According to HSE06, InAl3N2As2 [P3m1] (+0.5% biaxial strain in the (11-20) plane) has a calculated band gap of 0.0 eV.

At the HISS level, rhombohedral LaAuO2 [R-3m] (at 4 GPa) shows a calculated band gap of 4.0 eV.

According to r²SCAN, Ba2Cd2In [Immm] has a calculated band gap of 0.0 eV.

At the evGW0@r2SCAN level, monoclinic Sc8S5O7 [C2] shows a calculated band gap of 3.7 eV.

At the HSE06 level, rhombohedral SrZrN2 [R-3m] (+2.4% biaxial strain in the (0001) plane) shows a calculated band gap of 1.3 eV.

According to HSE06, tetragonal AgIr7 [P4/mmm] (-1.5% biaxial strain in the (110) plane) has a calculated band gap of 0.0 eV.

According to PBEsol, trigonal Hg3SSe2 [P3m1] (at 8 GPa) has a calculated band gap of 0.0 eV.

According to optB88-vdW, monoclinic CuGe2Sb2As [Cm] has a calculated band gap of 0.0 eV.

According to HISS, SnGe7 [I-42m] has a calculated band gap of 0.0 eV. In experiments on SnGe7 (alloy, Fd-3m), the band gap is 0.49 eV (film, 4 K, photoluminescence peak).

At the HSE06 level, tetragonal TiCoAgCu [P4mm] shows a calculated band gap of 0.0 eV.

According to HSE12s, zhangpeishanite (BaFCl) (+2.4% shear strain between [001] and [110]) has a calculated band gap of 6.9 eV.

At the LDA level, tetragonal CaCuTeF [P4/nmm] shows a calculated band gap of 1.4 eV.

At the HSE06 level, tetragonal barium metaniobate [P4/mmm] shows a calculated band gap of 2.9 eV. Experimentally, BaNb2O6 (C2221) has a band gap of 3.77 eV (powder, diffuse reflectance).

According to HSE06, tetragonal Mg2CdZnO4 [I-42m] (+0.8% biaxial strain in the (001) plane) has a calculated band gap of 3.0 eV.

At the evGW@r2SCAN level, monoclinic digallium triselenide [Cm] shows a calculated band gap of 2.4 eV. Experiment gives Ga2Se3 (phase not stated) a band gap of 1.9 eV.

At the r²SCAN level, rhombohedral CoCrO3 [R-3] (remark: doubtful: the run may have ended in a false, metastable or unconverged electronic or spin state) shows a calculated band gap of 0.0 eV.